First-principles data

crystal  symmetry  system  theory  result  measured
Y2PtSi3  P6/mmm  Ge substituting for Si, 1 in 12  r²SCAN  lattice constant a 8.120 Å; lattice constant c 4.114 Å; mean distance from the doped site to its 3 nearest neighbours 2.388 Å; change in volume per atom 0.498 %  -
ZrTiTe3  No. 11  -  r²SCAN  lattice constant a 7.195 Å; lattice constant b 3.965 Å; lattice constant c 9.905 Å; density 6.345 g/cm³; mean distance to the nearest neighbour 2.808 Å; β of the conventional cell 104.8 °  -
CsBeBr3  No. 160  -  GGA-PBEsol  lattice constant a 7.416 Å; lattice constant c 10.74 Å  -
AgNCO  P21/m  P substituting for O, 1 in 8  r²SCAN+D3(BJ)  lattice constant a 3.799 Å; lattice constant b 5.870 Å; lattice constant c 5.718 Å; mean distance from the doped site to its nearest neighbour 1.662 Å; change in volume per atom 2.382 %  -
gasparite-(La) (lanthanum orthoarsenate)  -  -  HSE  lattice constant a 6.781 Å; lattice constant b 7.236 Å; lattice constant c 8.428 Å  b = 7.21 Å (X-ray diffraction, on the paper's own axes)
Tb2Fe2CSi2  No. 12  -  GGA-PBEsol  lattice constant a 10.40 Å; lattice constant b 3.879 Å; lattice constant c 6.678 Å; density 7.991 g/cm³; mean distance to the nearest neighbour 2.127 Å; β of the conventional cell 129.8 °  a = 10.628, b = 3.936, c = 6.77 Å (295 K, powder X-ray diffraction, on the paper's own axes)
Ca2Ag3Ga4Al  No. 115  -  r²SCAN  lattice constant a 4.184 Å; lattice constant c 11.57 Å  -
wurtzite zinc monoselenide  No. 186  Be atom occupying a Zn lattice site (Be_{Zn}), site fraction 1/24  r²SCAN  lattice constant a 3.984 Å; lattice constant c 6.548 Å; mean distance from the doped site to its 4 nearest neighbours 2.281 Å; change in volume per atom -1.115 %  -
BeSb2  No. 15  Pb atom occupying a Sb lattice site (Pb_{Sb}) (site 4 of 5), 2.08% Pb-doped  r²SCAN  lattice constant a 11.91 Å; lattice constant b 11.93 Å; lattice constant c 9.331 Å; mean distance from the doped site to its 2 nearest neighbours 2.455 Å; change in volume per atom 0.099 %  -
HfNb3O6  No. 148  -  HSE  lattice constant a 8.136 Å; lattice constant c 14.51 Å  -
Mg2WPd9  No. 123  Al atom occupying a Mg lattice site (Al_{Mg}), site fraction 1/8  r²SCAN  lattice constant a 3.898 Å; lattice constant c 11.88 Å; mean distance from the doped site to its 12 nearest neighbours 2.768 Å; change in volume per atom -0.341 %  -
La2PtPdP2  No. 187  -  r²SCAN  lattice constant a 4.246 Å; lattice constant c 8.137 Å  -